First-principles data

| formula | space group | system | method | atomic volume [Å^3/atom] | experiment |
|---|---|---|---|---|---|
| ScPt5Sb | P4/mmm | +3.6% uniaxial strain along [100] | DFT (PBEsol) | 17.2 | - |
| W₅Al₂C₃ | R3̄m | at 10 GPa | SevenNet-0 (machine-learned potential) | 12.3 | - |
| Ni₃Fe₂Co | Amm2 | - | PET-OMat-S (machine-learned potential) | 11.1 | - |
| BaCu₂O₂ | I4₁/amd | -1% uniaxial strain along [100] | SevenNet-0 (machine-learned potential) | 16.9 | unstrained BaCu2O2 (I41/amd): volume = 16.48 Å³/atom (diffraction) |
| Pb₂NbIrO₆ | P4/mmm | P4/mmm order with 67% unlike pairs | CHGNet 0.3.0 (machine-learned potential) | 13.4 | - |
| C6H6Ga2F2O4 | P-1 | - | SevenNet-0+D3(BJ) (machine-learned potential) | 10.7 | - |
| WPd₇ | Fm3̄m | - | r2SCAN meta-GGA | 14.9 | - |
| Ru₄Cu₅Al₃ | P3m1 | - | r2SCAN meta-GGA | 12.9 | - |
| InAl3Sb3As | P3m1 | - | MS-B86bl | 29.6 | - |
| Ga₅N₄As | R3m | - | GFN1-xTB (tight binding) | 15.0 | - |
| Zr2NiPt | Pmc21 | - | HSE06 hybrid DFT | 17.8 | - |
| Ga₂BPAs₂ | Imm2 | +2% biaxial strain in the (001) plane | DFT-LDA | 18.7 | - |